Calculated properties

Task: estimate the PBE result for Cr5B3 (I4/mcm, no. 140).
Answer: unit-cell parameter a 5.435 Å and c lattice constant 9.949 Å
Experimentally, Cr5B3 (I4/mcm) has a = 5.473, c = 10.079 Å (single crystal, 294 K, single-crystal X-ray diffraction).

Task: estimate the HSEsol result for CrB-type NiPr.
Answer: unit-cell parameter a 3.738 Å, unit-cell parameter b 10.427 Å and c lattice constant 4.391 Å
Experiment gives it a = 3.831, b = 10.543, c = 4.369 Å (diffraction, on the paper's own axes).